crystal; space group; system; functional; remark; calculated band gap [eV]; experiment
LiLaOI2; P4/nmm; -; HSE06; -; 4.84; -
GeOSr3; Pnma; -; HSE06; -; 0.73; -
LiN4NaNb2; R-3m; -; DD-r2SCANH with spin-orbit coupling; -; 1.85; -
InK2Li3O4; P21/c; -; r2SCAN; -; 3.19; -
Br6GeRb2; Fm-3m; -; HSE06; -; 1.74; -
Ho9O28TaTi6; R-3m; -; HSE06; 4f levels left out; 4.54; -
CoPd; P4/mmm; -; r2SCAN; -; 0.00; Pd0.5Co0.5 (alloy): band gap 0 eV (metallic, no gap)
spinel CdIn2Se4; -; -; HSE06; -; 1.07; CdIn2Se4 (α, P-42m): band gap 1.55 eV (indirect, photoconductivity)
Sn4SrTe5; I4/m; -; HSE06; -; 0.92; -
ClFSn; P21/m; start: r²SCAN; GW (G₀W₀@r2SCAN); -; 5.06; -
Cl3Ga; R-3c; -; HSE06; -; 2.89; -
BaPb2Cl6; P31m; -; HSE06; -; 4.08; -
NaB2PO6; P43; -; r2SCAN; -; 6.70; -
GeNaP; R3m; -; r2SCAN; -; 0.88; -
InS; C2/m; -; rev-vdW-DF2; -; 1.35; InS (Pnnm): band gap 1.9 eV (single crystal, 300 K, optical measurements)
Cs2HgS; P3m1; -; r2SCAN+rVV10; -; 1.46; -